Formula	Space group	experiment	Theory	Result
Cs3CoFeO5	Cmcm	-	r²SCAN+U	volume 21.1 Å³ per atom
VCoAs2	P-3m1	-	r²SCAN	largest atomic moment 1.68 μB; magnetisation 0.00 T; size of the spin polarisation at Fermi level 0.0 %; lead of parallel spins over the best other order -32 meV per magnetic atom
rock-salt VC	Fm-3m	-	r²SCAN+rVV10	magnetic moment 0.00 μB per atom
manganese monouranate	Cmmm	MnUO4 (Imma): volume = 13.06 Å³/atom (diffraction)	PBE+U	volume 13.6 Å³ per atom
lithium hypomanganate	Pmn2_1	-	r²SCAN	volume 10.3 Å³ per atom
FeCo6Cu	Fm-3m	-	r²SCAN	magnetic moment 1.73 μB per atom
Ba4O3I2	Ibam	-	r²SCAN	density 5.21 g/cm³; cohesive energy 4.69 eV/atom
Sr2NiO3Cl	P4/nmm	-	r²SCAN+rVV10	volume 15.0 Å³ per atom